PBEsol run on In2GaAlSe6, sheet finished: conduction band minimum below the vacuum level = 4.3 eV
r2SCAN run on ZrTi4N5 in Immm, +1% biaxial strain in the (001) plane finished: calculated electronic band gap = 0.0 eV
HSE06 run on MgSnSiO5 in No. 38, uniaxially strained by +0.8% along [001] finished: calculated electronic band gap = 4.1 eV
GLLB-SC run on paraelectric LiNbO3 in No. 167 finished: calculated electronic band gap = 4.8 eV; vs experiment: LiNbO3 (R3c): band gap 3.97 eV (optical absorption edge)
PET-OMat-S (machine-learned potential) run on ZnGeH6 in No. 74 finished: heat of formation = 0.3 eV per atom
PBEsol run on Ba2YNbO6 in No. 225, [110], [001] shear strain component = +1.8% finished: wavenumber of the lowest-lying optical phonon at the Brillouin zone centre (negative if imaginary) = -105.3 cm-1
MACE-MPA-0 (machine-learned potential) run on InBNP in No. 156 finished: average volume per atom = 14 Å³ per atom
PBEsol run on TiSi2C2Sn in P3m1 (remark: doubtful) finished: spin polarization near EF = 35.96 %